## BaSrHfSnO6 (P4/nmm)
SevenNet-0 (machine-learned potential) results
remark: without LO-TO splitting
ω_max(Γ): 793 cm^-1

## β-mercury sulfide
hybrid DFT (HSE06) results
calculated lowest direct bandgap: 0.377 eV
lab value: HgS (F-43m): optical gap 0.54 eV (film, absorption edge from transmission and reflection)